* NbTe2 (niobium ditelluride) (space group P63/mmc), two-dimensional crystal, thickness of 3 layers: r2SCAN+D3(BJ) calculated bandgap 0.00 eV; vs expt.: bulk NbTe2 (C2/m): band gap = 0 eV (a metal, no gap)
* ordered Cd0.8Zn0.2Te (space group I-4): LDA conduction-band effective mass 0.05 m₀
* Ir8SiO15 (space group P1), dopants on mutually distant sites: SG4 N(E) within ~0.4 eV of E_F 0.577 states/eV per atom
* PtS (platinum monosulfide) (space group Fm-3m): r2SCAN a-axis lattice constant 5.017 angstrom, ρ 11.95 g/cm^3, mean nearest-neighbour distance 2.509 angstrom, mean bond length at the S site for 6-fold coordination 2.509 angstrom; vs expt.: PtS (P42/mmc): density = 10.25 g/cm³
* La2BaO4 (space group Fd-3m), Hf at the La position (HfLa), 1/8 substitution: r2SCAN (remark: doubtful: it includes the strain energy of another functional's geometry) substitutional energy 0.83 eV
* 3R-gallium(II) selenide, vanadium at the Se position (site 2 of 2), 1/14 substitution: SevenNet-l3i5 (machine-learned potential) (remark: doubtful: it includes the strain energy of another functional's geometry) substitutional energy 3.77 eV
* GdAuSn (space group P63mc), (10-10) surface, 4.0 Å film: HISS calculated bandgap 0.00 eV
* (10-10)-oriented Sn2RuLa6 surface (space group P-62m), slab thickness = 14.5 Å: r2SCAN mean nearest-neighbour distance 3.102 angstrom, height difference between the highest and lowest nuclei in the film 13.43 angstrom, smallest interatomic separation 2.836 angstrom
* BaRh3B2 (space group P6/mmm), Fe substituting for Rh, 1 in 18: vdW-DF2 N(E) within ~0.4 eV of E_F 0.328 states/eV per atom
* (100)-oriented Ga5InN6 surface (space group C2), slab thickness = 14.6 Å: PBEsol surface energy 1.83 J/m^2
* Rb4OBr2 (space group I4/mmm): MACE-MPA-0 (machine-learned potential) formation energy -1.53 eV per atom
* Rh2CoAl3 (space group P4/mmm), (101) surface, 11.1 Å film: HSE06 N(E) within ~0.2 eV of E_F 0.253 states/eV per atom, spin polarization around the Fermi energy 5.92 %, largest on-site spin moment 1.374 μB
* InGa7As8 (space group Pm): DD-RSH-CAM+SOC calculated largest energy gap near the Fermi level 1.030 eV, calculated ε(lowest unoccupied) − ε(highest occupied) 1.030 eV
* AgGaTe2 (silver gallium telluride) (space group I-42d): HSE06 average volume per atom 30.9 Å^3/atom; vs expt.: volume = 29.51 Å³/atom (diffraction)
* NbSe2 (space group P63/mmc), Sn substituting for Nb (site 2 of 2), 1 in 12: rev-vdW-DF2 substitutional energy 3.40 eV
* (110)-oriented AlAgYLa surface (space group F-43m), slab thickness = 10.4 Å: PET-OMAD-S (machine-learned potential) surface energy 0.82 J/m^2